First-principles data

| Crystal | Space group | Theory | Remark | Result | observed |
|---|---|---|---|---|---|
| Cu5In17Se28 | No. 1 | HSE | - | theoretical minimum direct energy gap 0.32 eV | - |
| Ag2CdSiS4 | No. 31 | HSE | - | theoretical minimum direct energy gap 2.24 eV; theoretical band gap in the presence of spin-orbit coupling 2.23 eV | band gap 2.56 eV (powder, diffuse reflectance) |
| Li4MgAs2 | No. 166 | HSE06+D3 | - | theoretical minimum direct energy gap 1.89 eV; theoretical band gap in the presence of spin-orbit coupling 0.96 eV; density 3.23 g/cm3; energy above the lowest-energy combination of other phases 45 meV per atom | - |
| pyrite-type SiO2 | - | PBE0 | - | theoretical minimum direct energy gap 7.40 eV; density 4.59 g/cm3 | SiO2 (P42/mnm): optical gap 8.75 eV (single crystal, 290 K, optical absorption threshold); SiO2 (hexagonal quartz-like): density 2.65 g/cm³ |
| RbScO2 | No. 194 | r²SCAN | - | theoretical minimum direct energy gap 4.44 eV | - |
| K2AgSb | No. 63 | r2SCAN+rVV10 | - | theoretical minimum direct energy gap 1.61 eV | - |
| Sm3Al3V2O12 | No. 230 | HSE | 4f levels left out | theoretical minimum direct energy gap 3.19 eV | - |
| Mg4InSbTe4 | No. 36 | HSE | - | theoretical minimum direct energy gap 2.23 eV; density 4.09 g/cm3 | - |